First-principles data

Formula & Symmetry & Case & Method & Remark & Result & experimental value \\
\hline
Nb$_3$Ru$_4$Cu & I4/mmm & neutral copper antisite on the niobium site (14-fold site), simulation box of 32 atoms & r2SCAN+D3(BJ) & - & near-Fermi-level density of states (DOS, window half-width ≈ 0.4 eV) 0.423 states/eV per atom & - \\
Pd4Bi4TeSe3 & R3 & - & PBEsol & - & near-Fermi-level density of states (DOS, window half-width ≈ 0.4 eV) 0.414 states/eV per atom; enthalpy of mixing ΔH$_{mix}$ from the P213 end members PdBiSe and PdBiTe 8.495 meV atom⁻¹ & - \\
Mg$_3$Pt$_{12}$Ag & P4/mmm & magnesium-site indium (site 1 of 2), 1 in every 6 substituted & HSE06 & - & near-Fermi-level density of states (DOS, window half-width ≈ 0.4 eV) 0.611 states/eV per atom & - \\
Sc$_3$IrGa$_5$ & P31m & neutral iridium antisite on the scandium site, simulation box of 27 atoms & PBEsol & - & near-Fermi-level density of states (DOS, window half-width ≈ 0.4 eV) 0.389 states/eV per atom & - \\
Ru$_2$Ni$_3$CuAl$_6$ & P4mm & neutral copper antisite on the ruthenium site (site 2 of 2), simulation box of 48 atoms & AM05 & - & near-Fermi-level density of states (DOS, window half-width ≈ 0.4 eV) 0.379 states/eV per atom & - \\
Mg3Co4Si4 & I-43m & - & PBEsol & - & near-Fermi-level density of states (DOS, window half-width ≈ 0.4 eV) 0.420 states/eV per atom & - \\
Ta2NbN3 & P-6 & Bi substituting for Ta (3-fold site), 1 in 12 & r²SCAN & - & near-Fermi-level density of states (DOS, window half-width ≈ 0.4 eV) 0.141 states/eV per atom & - \\
Ru$_5$Rh$_3$Co$_4$ & P3m1 & - & r2SCAN+rVV10 & - & near-Fermi-level density of states (DOS, window half-width ≈ 0.4 eV) 0.967 states/eV per atom; spin polarization near the Fermi level -15.59 %; maximum local spin moment 2.044 μ_B & - \\
HfTa$_2$Pt$_2$S$_{10}$ & P$\bar{1}$ & neutral interstitial hafnium, simulation box of 30 atoms & vdW-DF2 & - & near-Fermi-level density of states (DOS, window half-width ≈ 0.4 eV) 0.294 states/eV per atom & - \\
Ti$_4$GeC$_2$P & P$\bar{6}$m2 & neutral missing titanium atom (site 2 of 2), simulation box of 32 atoms & HSE06 & - & near-Fermi-level density of states (DOS, window half-width ≈ 0.4 eV) 0.338 states/eV per atom & - \\
RhIn2S4 & Imma & Cl substituting for S (next to 3 In and 1 Rh), 1 in 16 & HISS+SOC & - & near-Fermi-level density of states (DOS, window half-width ≈ 0.4 eV) 0.196 states/eV per atom & - \\
La2Ag2SiSn & P3m1 & - & HISS & - & near-Fermi-level density of states (DOS, window half-width ≈ 0.4 eV) 0.154 states/eV per atom & - \\
delta-tungsten mononitride & P$\bar{6}$m2 & - & PBEsol & - & near-Fermi-level density of states (DOS, window half-width ≈ 0.4 eV) 0.504 states/eV per atom & - \\
Y2CuSe & P21/m & neutral Y interstitial, 32-atom cell & MS1 & - & near-Fermi-level density of states (DOS, window half-width ≈ 0.4 eV) 0.598 states/eV per atom & - \\
Ba$_3$Pt$_7$Pd$_2$ & C2/m & neutral interstitial barium, simulation box of 36 atoms & PBEsol & - & near-Fermi-level density of states (DOS, window half-width ≈ 0.4 eV) 0.504 states/eV per atom & - \\
ScGeSbSe$_4$ & R3m & - & r²SCAN & - & near-Fermi-level density of states (DOS, window half-width ≈ 0.4 eV) 0.110 states/eV per atom & - \\
ordered Ba$_{2.5}$Sr$_{2.5}$Mg & C2/m & - & PBEsol & - & near-Fermi-level density of states (DOS, window half-width ≈ 0.4 eV) 1.409 states/eV per atom & - \\
TiIrO$_4$ & Pmn2$_1$ & neutral missing oxygen atom (next to 2 Ir and 1 Ti), simulation box of 48 atoms & r2SCAN+D3(BJ)-ATM & doubtful: the average over energy may be far from the value at the Fermi level itself, and can even change the other way & near-Fermi-level density of states (DOS, window half-width ≈ 0.4 eV) 0.315 states/eV per atom & - \\
HfZrTi2N4 & P4mm & Pb substituting for Ti (site 2 of 2), 1 in 8 & HSE06 & - & near-Fermi-level density of states (DOS, window half-width ≈ 0.4 eV) 0.261 states/eV per atom & - \\
Ti3MoSi4 & Pmmm & Re substituting for Mo, 1 in 4 & rMS-RPBEl & - & near-Fermi-level density of states (DOS, window half-width ≈ 0.4 eV) 0.597 states/eV per atom & - \\
Sc$_{10}$Sb$_3$Te$_3$ & P$\bar{6}$2m & scandium-site lutetium (next to 3 Sb, 2 Sc and 3 Te), 1 in every 20 substituted & r2SCAN+SOC & - & near-Fermi-level density of states (DOS, window half-width ≈ 0.4 eV) 0.750 states/eV per atom & - \\
CuNiIrS$_4$ & Imma & - & HSE06 & - & near-Fermi-level density of states (DOS, window half-width ≈ 0.4 eV) 0.215 states/eV per atom & - \\
NpAl2 & Fd-3m & - & PBEsol+SOC & - & near-Fermi-level density of states (DOS, window half-width ≈ 0.4 eV) 1.784 states/eV per atom; maximum local spin moment 3.349 μ_B; largest absolute orbital contribution to an atom's magnetic moment 2.702 μ_B & ordered moment = 1.5 μB (polycrystal, for Np, neutron diffraction) \\
D019 WCo$_3$ & - & tungsten-site sodium, 1 in every 6 substituted & r²SCAN & - & near-Fermi-level density of states (DOS, window half-width ≈ 0.4 eV) 0.836 states/eV per atom; spin polarization near the Fermi level -44.09 %; net spin magnetisation per cell 10.45 μ_B; maximum local spin moment 0.864 μ_B & - \\